When CGe (P63/mmc, hexagonal) (relaxed from P63/mmc) is calculated with GFN1-xTB (tight binding) (remark: doubtful: it relaxed to a cell whose proportions differ from the given one's by over 8%), the V/N is 21 Å³ per atom.
When cinnabar-type HgSe is calculated with PBE0@PBE, the calculated minimum vertical band gap is 1.730 eV. Experimentally, HgSe (F-43m) has a band gap of 0.0 eV (zero-gap material).
When InSSeTl (P4/mmm, tetragonal) (+3.6% (100) biaxial strain, out-of-plane dimension fixed) is calculated with PET-MAD-S 1.6 (machine-learned potential), the strain energy is 22.13 meV per atom and the mean in-plane stress (negative in compression) is 3.674 GPa.
When a sheet of CdI2 is calculated with WC, the hole eff. mass (directional harmonic avg.) is 0.797 m0.
We ran GGA-PBE on a sheet of S3Sb2 (strained +1% along both in-plane axes) and found that its electron affinity χ is 4.8 eV.
We ran GGA-PBE on the platinum palladium silicide PtPdSi2 (Pmn21, orthorhombic) (-3% axial strain in the [100] direction) and found that its V/N is 15 Å³ per atom.
When LuYAl2O6 (R32) (+1% biaxial strain in the (0001) plane) is calculated with GGA-PBE, the lattice strain perpendicular to the (0001) planes is -0.476 %.
We ran rev-vdW-DF2 on intermetallic TaNbMo3 (Cm, monoclinic) (+2% axial strain in the [010] direction) and found that its V/N is 17 Å³ per atom.
We ran SevenNet-0 (machine-learned potential) on the cobalt platinum nickel silicide CoPtNi2Si4 (Pm, monoclinic) and found that its enthalpy of formation is -0.6 eV per atom.
When NiCu3 (R-3m) (+0.5% biaxial strain in the (0001) plane) is calculated with GGA-PBE, the V/N is 12 Å³ per atom.
When intermetallic YVCoAg (Amm2, orthorhombic) is calculated with GGA-PBE, the enthalpy of formation is 0.2 eV per atom.
We ran rev-vdW-DF2 on FeBN2 (P-6m2) and found that its enthalpy of formation is 0.0 eV per atom.
When the lithium tantalum niobium oxide Li2TaNbO6 (R-3, rhombohedral) is calculated with HSE06@PBE, the calculated VBM–CBM gap is 4.8 eV.
We ran GGA-PBEsol on B2K3Nb3O12 (P31m, trigonal) (+2.4% (0001) biaxial strain, out-of-plane dimension fixed) (remark: doubtful) and found that its hole eff. mass (directional harmonic avg.) is 2.047 m0 and its strain energy is 17.55 meV per atom.
We ran WC on Ta2AsP (Imm2) (-3% biaxial strain in the (001) plane) and found that its calculated VBM–CBM gap is 0.0 eV.
When the lead germanide PbGe11 (P3m1, trigonal) is calculated with PET-OMAD-S (machine-learned potential) (remark: without LO-TO splitting), the top zone-centre optical mode is 273 1/cm.
We ran PBE0@PBE on tetragonal Cl6K2Sn (-3% axial strain in the [001] direction) and found that its calculated minimum vertical band gap is 4.707 eV.
We ran SevenNet-l3i5 (machine-learned potential) on the gallium lutetium aluminum oxide Ga2LuAlO6 (R3, rhombohedral) (-2% axial strain in the [0001] direction) and found that its strain energy is 2.894 meV per atom and its uniaxial normal stress (compression negative) is -4.429 GPa.
When the osmium selenide OsSe2 (Pnnm, orthorhombic) (constrained to the FeSe2 lattice) is calculated with GGA-PBEsol, the average electron effective mass is 0.35 m0.
When MoSi2-type Ni2Ta (under 6 GPa) is calculated with GGA-PBE, the DOS within ~0.2 eV of EF is 0.440 states/eV per atom, the mean Fermi speed is 4.177 10⁵ m/s, the direction-averaged Drude plasma frequency is 4.208 eV, the ωp (basal plane) is 4.357 eV, the c-axis unscreened plasma energy is 3.893 eV and the bulk resistivity × MFP, directional mean is 13.09 10⁻¹⁶ Ω m².
When a sheet of hafnium titanium selenide HfTiSe4 is calculated with r²SCAN, the electron affinity χ is 5.4 eV.
When dolomite-type B2BaO6Ti is calculated with r²SCAN, the V/N is 12 Å³ per atom. Measurements on it find a volume of 11.92 Å³/atom (diffraction).
We ran GGA-PBEsol on In4SSeTe2 (Fmm2, orthorhombic) and found that its unit-cell edge length a is 6.881 Å, its lattice constant b is 11.38 Å, its lattice parameter c is 11.49 Å, its volumetric mass density is 6.093 g/cm³, its average distance from each atom to its closest neighbor is 2.822 Å and its shortest Se–neighbor distance in the first coordination shell is 2.637 Å.
We ran LDA on Co2GePd2Si (P3m1, trigonal) (-0.75% axial strain in the [0001] direction) and found that its DOS within ~0.2 eV of EF is 0.658 states/eV per atom.